First-principles data

monoclinic ordered AlP0.6As0.4 (Cm, #8) was studied in PBEsol (remark: without LO-TO splitting), where its highest optical phonon frequency at Γ equals 429 cm-1.
Within r2SCAN+D3(BJ)-ATM, alpha-PbO2-type SnO2 (Pbcn) (+5.4% shear strain between [010] and [100]) (remark: without LO-TO splitting) is found to have a highest optical phonon frequency at Γ of 760 cm-1. Measurements on unstrained SnO2 (P42/mnm) find a highest zone-centre phonon of 781 cm⁻¹ (Raman).
Within PET-OMAD-S (machine-learned potential), rhombohedral LiCaRuGa3 (R3m, #160) (biaxial ε∥ = +1.5%, (0001) plane) (remark: without LO-TO splitting) is found to have a highest optical phonon frequency at Γ of 356 cm-1.
InAl4P5 (R3m) (-0.5% biaxial strain in the (0001) plane) was studied in r2SCAN (remark: without LO-TO splitting), where its highest optical phonon frequency at Γ equals 480 cm-1.